First-principles data

Q: What does WC give for CaZrO3 in I4/mcm?
A: The computed minimum direct band gap is 3.690 eV.

Task: estimate the PET-OMAD-S (machine-learned potential) result for NiTa2 in Fm-3m (-1.6% uniaxial strain along [001]).
Answer: atomic volume 17.0 Å³ per atom
As measured, unstrained NiTa2 (I4/mcm) has a volume of 15.55 Å³/atom (diffraction).

Task: estimate the DFT-LDA result for ordered Hf0.75Zr0.25O2 in P-4m2 (+2.4% biaxial strain in the (001) plane, other dimensions held).
Answer: strain energy 24.27 meV atom⁻¹ and average in-plane stress (tensile positive) 14.59 GPa

Task: estimate the r2SCAN meta-GGA result for Ru2ZrN3 in P-3m1.
Answer: computed VBM–CBM gap 0.00 eV

Task: estimate the RPBE result for zinc blende gallium(III) arsenide.
Answer: atomic volume 24.5 Å³ per atom
Measurements on it find a volume of 22.59 Å³/atom (diffraction).

Task: estimate the GFN1-xTB (tight binding) result for hexagonal close-packed elemental tin.
Answer: total energy relative to the beta-tin structure -547.5 meV atom⁻¹

Task: estimate the SevenNet-l3i5 (machine-learned potential) result for Ti2GeO6 in C222 (remark: without LO-TO splitting).
Answer: highest optical phonon frequency at Γ 970 1/cm

Task: estimate the DFT (PBEsol) result for ordered Ge1.5Si1.5N4 in Pm (-0.75% uniaxial strain along [010]).
Answer: electron effective mass 0.38 m0

Q: What does DFT (PBE) give for IrIn6Si2O8 in Fm-3m (-3.6% biaxial strain in the (001) plane, other dimensions held)?
A: The mean NN distance is 1.951 angstrom, the shortest In nearest-neighbour distance is 2.323 angstrom and the distance from indium to the furthest atom in its first coordination sphere is 2.504 angstrom.

Task: estimate the DFT (PBEsol) result for ordered Mg0.25Cd0.5Hg0.25S in Cm (on the lattice of MgCd2HgSe4).
Answer: electron effective mass 0.11 m0

Q: What does DFT (PBEsol) give for MoNbAl6 in C2/m (at 8 GPa)?
A: The atomic volume is 14.5 Å³ per atom.

Task: estimate the r2SCAN meta-GGA result for ordered HgBeS1.5Se0.5 in P3m1.
Answer: ρ 5.989 g/cm³, mean NN distance 2.278 angstrom, a 3.815 angstrom, c lattice constant 13.07 angstrom and average of the 4 shortest interatomic distances from the Be site 2.261 angstrom

Task: estimate the PW91 result for gamma-cuprous iodide in F-43m.
Answer: bulk modulus K 40 GPa
As measured, it has a bulk modulus of 36.6 GPa (powder, high-pressure neutron diffraction).

Task: estimate the DFT (PBE) result for TaMo2N3 in C2/m (at 7.5 GPa).
Answer: a 5.439 angstrom, unit-cell parameter b 9.221 angstrom, c lattice constant 5.192 angstrom, ρ 11.21 g/cm³, mean NN distance 2.125 angstrom and average of the 6 shortest interatomic distances from the Mo site 2.198 angstrom

Q: What does DFT (PBEsol) give for ordered In0.5Al0.5Sb in P-4m2 (+2.4% uniaxial strain along [001])?
A: The mean strain normal to the load axis is -0.793 %.

Task: estimate the MACE-MPA-0 (machine-learned potential) result for cupric sulfide in P42/mmc (-1.6% uniaxial strain along [100]).
Answer: atomic volume 17.9 Å³ per atom
Experiment gives unstrained CuS (P63/mmc) a volume of 16.96 Å³/atom (295 K, diffraction).